HSE06 run on stannite Cu2ZnGeSe4 [I-42m], +2% biaxial strain in the (001) plane finished: calculated direct gap Eg,dir = 0.814 eV, strain energy = 4.320 meV atom⁻¹, mean in-plane normal stress in the tension-positive convention = 1.541 GPa [experiment: unstrained Cu2ZnGeSe4 (I-4): band gap 1.38 eV (powder, diffuse reflectance)]
PET-OMAD-S (machine-learned potential) run on InSbS₄ [No. 12] finished: frequency of the lowest Γ-point optical mode (negative values denote imaginary frequencies) = 65.46 cm-1
r2SCAN run on W2Rh [Fd-3m] finished: frequency of the lowest Γ-point optical mode (negative values denote imaginary frequencies) = 51.27 cm-1
PBEsol run on Y₃PtGa₃Si₂ [No. 189] finished: formation energy per atom = -0.87 eV/atom
r2SCAN run on SrLaPt₂Zn₂ [No. 164] finished: frequency of the lowest Γ-point optical mode (negative values denote imaginary frequencies) = 54.79 cm-1
WC run on CaAl₂Te₄ [No. 125], -1% biaxial strain parallel to (001) finished: calculated electronic band gap = 1.15 eV
r2SCAN run on BaSrCd₂Zn₂ [No. 164], lattice fixed to that of BaSrAg₂Zn₂ (remark: doubtful) finished: DOS within ~0.2 eV of EF = 0.772 states/eV per atom
mBEEF run on PdRu₇Si₄ [No. 121] finished: formation energy per atom = -0.18 eV/atom
PET-OMat-S (machine-learned potential) run on AlB₄As₅ [No. 160] finished: volume per atom = 15.6 Å3/atom
HSE06+D3 run on AgNCO [No. 11] finished: volume per atom = 15.9 Å3/atom [experiment: volume 14.89 Å³/atom (diffraction)]
HSE06 run on TaCu₂In [No. 225], +1% biaxial strain parallel to (110) finished: frequency of the lowest Γ-point optical mode (negative values denote imaginary frequencies) = 133.8 cm-1
MACE-MPA-0 (machine-learned potential) run on V₄CrMo₅ [No. 38] finished: volume per atom = 14.4 Å3/atom
r2SCAN+D3(BJ)-ATM run on Ga₂TeS [No. 160] finished: formation energy per atom = -0.28 eV/atom
r2SCAN run on NiCuAs₂ [No. 164] finished: frequency of the lowest Γ-point optical mode (negative values denote imaginary frequencies) = 100.0 cm-1
OFR2 run on Ba3V2O8 [R-3m] finished: formation energy per atom = -3.02 eV/atom
MACE-MPA-0 (machine-learned potential) run on MgZnPb₂As₄ [No. 82], lattice fixed to that of MgZnSn₂As₄ (remark: without LO-TO splitting) finished: maximum zone-center phonon frequency (no LO-TO splitting) = 328 cm-1